Computed values

At the PBEsol level, Ga3Te2S in I4/mmm, no. 139 (3 GPa) shows a cell volume per atom of 21 Å^3/atom. According to PBE, MgZnS2 in P4/mmm, no. 123 has a cell volume per atom of 17 Å^3/atom. According to r²SCAN, rhombohedral GaLaO3 in R-3c (+1.2% biaxial strain in the (0001) plane) has a cell volume per atom of 12 Å^3/atom. Experiment gives unstrained GaLaO3 (R-3c) a volume of 11.91 Å³/atom (diffraction). At the PBEsol+D3 level, InSbSe3 in R3m, no. 160 (biaxial ε_∥ = +0.75%, (0001) plane) shows a cell volume per atom of 25 Å^3/atom. At the r²SCAN level, TiAs in Fm-3m shows a cell volume per atom of 17 Å^3/atom. According to PET-OMAD-S (machine-learned potential), In5GaSb6 in Pm (-1.2% uniaxial strain along [010]) has a cell volume per atom of 33 Å^3/atom. At the PBE level, Au4SnSb in R3 (at 4 GPa) shows a cell volume per atom of 20 Å^3/atom. At the PET-OMat-S+D3(BJ) (machine-learned potential) level, K4OI2 in I4/mmm, no. 139 shows a cell volume per atom of 34 Å^3/atom.